Calculated properties

Measurements on unstrained GaN (P63mc) find a highest zone-centre phonon of 692 cm⁻¹ (300 K, inelastic x-ray scattering).
Task: estimate the PBEsol result for wurtzite GaN (ε_biax = -1% in the (101̄0) plane) (remark: without LO-TO splitting).
Answer: maximum zone-center phonon frequency (no LO-TO splitting) 694 1/cm

Q: What does MACE-MPA-0 (machine-learned potential) give for Ca2ScTaO6 (I4/m) (remark: without LO-TO splitting)?
A: The maximum zone-center phonon frequency (no LO-TO splitting) is 821 1/cm.

Q: What does PBEsol give for InIr₂Ta (No. 139) (remark: without LO-TO splitting)?
A: The maximum zone-center phonon frequency (no LO-TO splitting) is 199 1/cm.

Task: estimate the PBEsol result for Co₃ZrB (No. 221) (in the ZrRh₃B lattice) (remark: without LO-TO splitting).
Answer: maximum zone-center phonon frequency (no LO-TO splitting) 476 1/cm

Task: estimate the PET-OMat-S (machine-learned potential) result for PbAg₂BeSe₄ (No. 82) (remark: without LO-TO splitting).
Answer: maximum zone-center phonon frequency (no LO-TO splitting) 444 1/cm

Task: estimate the PBEsol result for Al₂In₃As₃Sb₂ (No. 160) (ε_biax = -1.5% in the (101̄0) plane) (remark: without LO-TO splitting).
Answer: maximum zone-center phonon frequency (no LO-TO splitting) 361 1/cm

Task: estimate the PBEsol result for Rh₅Nb (No. 65) (ε_biax = +2.4% in the (001) plane) (remark: without LO-TO splitting).
Answer: maximum zone-center phonon frequency (no LO-TO splitting) 235 1/cm

Q: What does rVV10 give for ScSbSe3 (P21/m) (+2% uniaxial strain along [100], other dimensions held) (remark: without LO-TO splitting)?
A: The maximum zone-center phonon frequency (no LO-TO splitting) is 244 1/cm.

Task: estimate the PET-OMat-S (machine-learned potential) result for V6IrGe (Pm-3) (remark: without LO-TO splitting).
Answer: maximum zone-center phonon frequency (no LO-TO splitting) 310 1/cm

Q: What does MACE-MPA-0 (machine-learned potential) give for AlB₂P₂As (No. 44) (remark: without LO-TO splitting)?
A: The maximum zone-center phonon frequency (no LO-TO splitting) is 484 1/cm.

Q: What does MACE-MPA-0 (machine-learned potential) give for CaGeN (P4/nmm) (remark: without LO-TO splitting)?
A: The maximum zone-center phonon frequency (no LO-TO splitting) is 742 1/cm.

Task: estimate the PET-MAD-S 1.6 (machine-learned potential) result for LaCoPoO6 (P312) (remark: without LO-TO splitting).
Answer: maximum zone-center phonon frequency (no LO-TO splitting) 648 1/cm

Task: estimate the PBEsol result for Nb3Co2Cu (P-3m1) (remark: without LO-TO splitting).
Answer: maximum zone-center phonon frequency (no LO-TO splitting) 259 1/cm

As measured, unstrained CN (Pbca) has a highest zone-centre phonon of 2340 cm⁻¹ (20 K, Raman spectroscopy).
Task: estimate the optB88-vdW result for CN (No. 58) (ε_biax = -4.5% in the (010) plane) (remark: without LO-TO splitting).
Answer: maximum zone-center phonon frequency (no LO-TO splitting) 1446 1/cm

Q: What does r2SCAN give for Pb3Sn2SeTe4 (R-3m) (remark: without LO-TO splitting)?
A: The maximum zone-center phonon frequency (no LO-TO splitting) is 136 1/cm.

Q: What does PBEsol give for Mg3Nb2O8 (C2/m) (-4.5% uniaxial strain along [001]) (remark: without LO-TO splitting)?
A: The maximum zone-center phonon frequency (no LO-TO splitting) is 848 1/cm.